- SrW2O6 [Pnma]: HSE D_calc 7.72 g/cm³, ΔE vs. competing phases 99 meV/atom
- BaFSe [C2/m]: r²SCAN heat of formation -2.91 eV atom⁻¹
- Cd2Se3Zn [Imm2]: HSE06+D3 theoretical lowest direct bandgap 1.78 eV, theoretical energy gap including spin-orbit interaction 1.66 eV, D_calc 5.67 g/cm³, ΔE vs. competing phases 7 meV/atom [measured: Cd2Se3Zn (alloy, P63mc): band gap 1.99 eV (295 K, photoluminescence)]
- 1T-Se2Sn [P-3m1]: vdW-DF-cx volume per atom 25.7 Å^3/atom [measured: volume 25.64 Å³/atom (diffraction)]
- Fe3Rh [P4/mmm]: r²SCAN D_calc 8.93 g/cm³, ΔE vs. competing phases -13 meV/atom, energy of cohesion 5.02 eV atom⁻¹, total density of states (TDOS) at E_F 0.32 per eV per atom
- Ag6F12Tc [R-3]: r²SCAN magnetic moment 0.05 μ_B/atom
- BiCaPd6 [P4/mmm]: r²SCAN heat of formation -0.40 eV atom⁻¹
- In4LiSr [Cmcm], face: (0 1 0), rich: In: r²SCAN+rVV10 surface energy of the most stable (010) termination in the In-rich limit 0.66 J m⁻²
- Ce2O2Se [P-3m1]: r²SCAN heat of formation -3.32 eV atom⁻¹
- Ba3TeO6 [R-3]: r²SCAN heat of formation -2.48 eV atom⁻¹
- MgZnTi2O6 [R3]: r²SCAN heat of formation -2.96 eV atom⁻¹
- AgAl3Ca3Ge2 [P-62m]: r²SCAN+rVV10 heat of formation -0.46 eV atom⁻¹
- Ge3O13Pr5 [P6_3/m]: HSE (remark: 4f moments left out) magnetic moment 0.00 μ_B/atom
- double perovskite La2MgO6Rh: r²SCAN (remark: the magnetic order is undecided) maximum local magnetic moment 0.51 Bohr magnetons, saturation magnetisation μ_0M_s 0.09 T, ferromagnetic stabilization energy relative to the lowest competing magnetic order 3 meV per magnetic atom
- As2Ba3Pd [Pnma], (101) slab: r²SCAN E_surf 0.41 J m⁻²
- As2TeY3 [P-3m1], Si_i: r²SCAN+rVV10 binding energy of a single interstitial Si atom -4.10 eV, ΔV on adding one Si atom 19.8 Å^3, ΔM_tot of the cell on adding one Si atom 0.00 Bohr magnetons
- CdNTi2 [P6_3/mmc]: r²SCAN heat of formation -1.11 eV atom⁻¹
- ScPd2Au [Pmmn], (102) surface: r²SCAN+rVV10 E_surf 1.74 J m⁻²
- rock-salt SeSr: r²SCAN+rVV10 heat of formation -2.39 eV atom⁻¹ [measured: formation enthalpy -95 kcal/mol]
- Hf2PZr [P4_2/n], (110) slab, slab: large: RPBE RPBE-calculated hydrogen adsorption energy ΔE_H* -0.907 eV
- D022 NbPd3 [I4/mmm]: LDA average energy of a set of vacancies 1.88 eV
- Cu4GeP8 [I41/a]: HSE theoretical E_gap 1.85 eV
- MnPt6Zr [P4/mmm]: r²SCAN magnetic moment 0.62 μ_B/atom
- Hf2N4Ta [Fd-3m], (311) slab: r²SCAN work function Φ 3.94 eV